[r2SCAN] GdPt5 in P6/mmm: G-modulus = 80 GPa, Young's modulus E = 211 GPa
[PBE] MgMoO4 in Imm2: calculated density = 1.68 g/cc, energy relative to competing phases = 33 meV/atom, energy of cohesion = 5.67 eV atom⁻¹
[PBE] RbClO3 in I-43m: V/N = 20.5 Å^3/atom; vs observed: RbClO3 (R3m): volume 17.51 Å³/atom (diffraction)
[r2SCAN] ordered Na0.5Li0.5BaH3 in P-6m2: formation energy per atom = -0.54 eV atom⁻¹
[r2SCAN+U+rVV10] CaCrF5Rb in Pmmm: V/N = 19.2 Å^3/atom
[r2SCAN] As4CuKZn in I-4m2: calculated density = 4.69 g/cc, energy relative to competing phases = 101 meV/atom, energy of cohesion = 2.73 eV atom⁻¹, D(E_F) = 0.22 per eV per atom
[DD-RSH-CAM] BeH4Li2 in I-42d: offset of the lowest direct gap above the band gap calculated with DD-RSH-CAM = 0.05 eV
[HSE06] AgAuBr3Cl in Cc: calculated band gap = 1.49 eV
[PBEsol] GeRhTh in I4_1md: logarithmically averaged phonon energy ħω_log = 6.7 meV, intrinsic London penetration depth = 107 nm, ξ_0 (clean limit) = 15 nm, Fermi-surface variation of the superconducting energy gap Δ = 31 %, λ⟨ω²⟩ = 133 meV²
[r2SCAN] LaIrSn in P-62m: total magnetic moment per atom = 0.00 Bohr magnetons per atom
[r2SCAN] CuMn3Zn in I4mm: V/N = 13.7 Å^3/atom
[r2SCAN] WRh3 in P63/mmc: total magnetic moment per atom = 0.00 Bohr magnetons per atom
[r2SCAN+U] CoF6Fe in Imma: total magnetic moment per atom = 0.00 Bohr magnetons per atom
[r2SCAN] SrCo2B2 in I4/mmm: bulk modulus B_0 = 110 GPa
[PBE] IrSiTa in F-43m: calculated direct gap E_g^dir = 1.43 eV
[r2SCANh] CuLi5O4 in C2/m: formation energy per atom = -1.72 eV atom⁻¹
[r2SCAN] Cu3Mg2O6Sb in C2/m: calculated band gap = 1.40 eV
[r2SCAN+rVV10] KO6Os2 in I4_122: total magnetic moment per atom = 0.00 Bohr magnetons per atom
[PBE] BaBr2ClCs in Pnma, nonmagnetic calculation: formation energy per atom = -2.17 eV atom⁻¹
[r2SCAN] BeF4LiNa in P-3m1: formation energy per atom = -3.22 eV atom⁻¹
[PBE] CaCu5-type Co5Th: calculated density = 10.29 g/cc, energy relative to competing phases = 11 meV/atom, energy of cohesion = 5.37 eV atom⁻¹, D(E_F) = 1.40 per eV per atom
[r2SCAN+rVV10] LiB(OH)4 in P21: formation energy per atom = -1.68 eV atom⁻¹; vs observed: LiB(OH)4 (Pbca): formation enthalpy -1.6867 eV/atom
[r2SCAN] SnV3 in Cmcm, nonmagnetic calculation: calculated band gap = 0.00 eV; vs observed: SnV3 (A15, Pm-3n): band gap 0 eV (a metal, no gap)
[PBE+U] Ba2MoO6Ta in Fm-3m: optical permittivity ε_opt = 5.42, lowest zone-center optical phonon frequency = 88 1/cm, wavenumber of the highest vibrational mode at the Brillouin zone center with TO–LO splitting = 782 1/cm
[PBE] KMo4N3O3 in P-4m2: bulk modulus B_0 = 211 GPa
[r2SCAN] ClLiO2 in P4_2/ncm: calculated density = 2.17 g/cc, energy relative to competing phases = 256 meV/atom, energy of cohesion = 2.93 eV atom⁻¹
[r2SCAN+rVV10] Cl3IN3Zr3 in C2/m: total magnetic moment per atom = 0.00 Bohr magnetons per atom
[r2SCAN+U] Co2O5Sr2 in Pm: maximum local moment m_max = 2.71 μ_B, saturation magnetization = 0.00 T, lowest energy among non-FM spin configurations, referenced to FM = -40 meV per magnetic atom; vs observed: SrCoO2.5 (Ima2): ordered moment 3.12 μB (for Co, give or take 0.13, the larger of two, on the octahedral site, at 10 K, by neutron diffraction, on a powder)
[r2SCAN+rVV10] MgRb2Se2 in Ibam: calculated density = 3.54 g/cc, energy relative to competing phases = -34 meV/atom, energy of cohesion = 3.24 eV atom⁻¹
[r2SCAN] Cs3Fe4O16P4 in P-4 (remark: the magnetic order is undecided): total magnetic moment per atom = 0.63 Bohr magnetons per atom
[r2SCAN] NaMnAlAs2 in Pmm2: maximum local moment m_max = 3.88 μ_B, saturation magnetization = 0.00 T, lowest energy among non-FM spin configurations, referenced to FM = -248.3 meV per magnetic atom
[r2SCAN+rVV10] FeH2O4V in P2_1: formation energy per atom = -1.76 eV atom⁻¹